r2SCAN+D3(BJ) run on BaAs2H8 (space group C2/m) finished: CBM effective mass = 0.58 m_0
r²SCAN run on Cu3Co4Ni5 (space group Pmm2) finished: volume per atom = 10.9 A^3/atom
optPBE-vdW run on L12 Fe3Ga, -0.75% uniaxial strain along [111] finished: density of states N(E) averaged over approximately E_F ± 0.2 eV = 0.530 states/eV per atom, mean Fermi speed = 2.742 10⁵ m/s, spin polarization P close to the Fermi level = -27.88 %, maximum local spin moment = 2.352 μ_B, E(ε) − E(0) = 0.666 meV atom⁻¹, uniaxial stress (tension positive) = -2.108 GPa [experiment: unstrained Fe3Ga (Fm-3m): ordered moment 2.18 μB (for Fe, 298 K, site D)]
PBEsol run on bismuth indium iron oxide (BiIn2FeO6) (space group R3) (remark: not the ground state) finished: lowest zone-centre optic mode frequency (negative when imaginary) = 106.0 cm⁻¹
HSE06@PBE run on Sn2SSe3, sheet finished: calculated band-gap energy = 1.50 eV
PBEsol run on GaSb5 (space group C2/c), at 6 GPa finished: density of states N(E) averaged over approximately E_F ± 0.4 eV = 0.484 states/eV per atom
r²SCAN run on Sr2Bi2O2Se3 (space group C2/m), +3% biaxial strain in the (001) plane, other dimensions held finished: E(ε) − E(0) = 12.90 meV atom⁻¹, average in-plane normal stress (+ tensile, − compressive) = 2.625 GPa
LDA run on C12H12S4 (space group P21/c), at 8 GPa (remark: doubtful: the cell isn't fully relaxed) finished: volume per atom = 7.5 A^3/atom [experiment: C12H12S4 (P21/c) at ambient pressure: volume 10.66 Å³/atom (296 K, diffraction)]
r2SCAN+rVV10 run on C8H32B6CrO2 (space group P21/c), at 6 GPa (remark: not the ground state; doubtful: the run may have ended in a false, metastable or unconverged electronic or spin state) finished: hole effective mass (harmonic mean over directions) = 7.112 m_0, maximum local spin moment = 1.583 μ_B
SevenNet-l3i5 (machine-learned potential) run on TaSiP (space group P4/nmm) (remark: without LO-TO splitting) finished: highest-frequency Γ mode without LO–TO splitting = 378 cm⁻¹
HSE06 run on Pb2Si3O8 (space group C2/m) finished: calculated band-gap energy = 4.52 eV
r²SCAN run on NaRhF6 (space group R-3), +1% biaxial strain in the (0001) plane, other dimensions held finished: net spin moment = 0.25 μ_B/atom
HSE06+D3(BJ) run on Bi4Sb2Se9 (space group Cm) finished: calculated band-gap energy = 0.64 eV
SevenNet-0+D3(BJ) (machine-learned potential) run on Na2MgCl2Br2 (space group Cmmm) finished: heat of formation = -1.90 eV atom⁻¹
PBEsol run on Ta-Al compound Ta5Al (space group C2/m), at 3 GPa finished: density of states N(E) averaged over approximately E_F ± 0.2 eV = 0.797 states/eV per atom
r²SCAN run on B5PAs2Sb2 (space group I-4m2) finished: volume per atom = 14.9 A^3/atom